Calculated properties

Compound, Space group, System, Theory, Remark, Result, experiment
skutterudite CoP₃, -, -, HSE06+D3, -, orientation-averaged shear modulus G 142 GPa; Young's modulus of a randomly oriented polycrystal 335 GPa; polycrystalline Poisson's ratio ν 0.182; single-crystal elastic constant C11 378 GPa; single-crystal elastic constant C12 74.4 GPa; single-crystal elastic constant C13 74.4 GPa, -
spinel ZnCo₂O₄, -, -, rev-vdW-DF2, -, lattice parameter a 8.101 angstrom, a = 8.06 Å (spinel)
monoclinic Bi₃O₄Cl, C2/c, -, revTPSS, -, average volume per atom 18.7 Å3/atom, "volume = 18.66 Å³/atom (293 K, diffraction)"
rutile CrO₂, -, on the r2SCAN+U structure, hybrid DFT (HSE06), -, theoretical band gap 0.00 eV, -
ErVO4, I41/amd, -, r2SCAN0, -, bulk modulus K 157 GPa, "bulk modulus = 134 GPa (single crystal, single-crystal XRD in helium)"
Ba2Cu3O4Cl2, I4/mmm, -, rVV10, -, net magnetic moment μ 0.07 μ_B/atom, -
cubic LaIn₃, Pm3̄m, -, r2SCAN+D4, -, P-wave velocity 3.61 km s⁻¹; transverse sound velocity 2.02 km s⁻¹; θ_Debye 224 K, "Debye temperature = 168.5 K (calorimetric, from lattice specific heat above 20 K)"
chalcopyrite CuInS₂, I4̄2d, -, DFT (PBE), -, theoretical band gap 0.00 eV, "band gap = 1.5 eV (chalcopyrite, 298 K)"
scheelite LiYF₄, -, -, DFT (PBE), without LO-TO splitting, highest phonon wavenumber at q = 0 (without LO–TO splitting) 429 1/cm, highest zone-centre phonon = 447 cm⁻¹ (Raman)
orthorhombic Li₂CdGeS₄, Pmn2₁, -, vdW-DF-cx, -, E_form -0.88 eV per atom, -
hexagonal La₂O₃, P3̄m1, -, DFT (PBEsol), -, E_form -3.46 eV per atom, formation enthalpy = -1793 kJ/mol (trigonal)
rutile ZnF₂, P4₂/mnm, on the r2SCAN+rVV10 structure, DFT (r2SCAN), "of the electrons alone, at long wavelengths", refraction index 1.56; Δn 0.0317, "refractive index = 1.497 (rutile, single crystal)"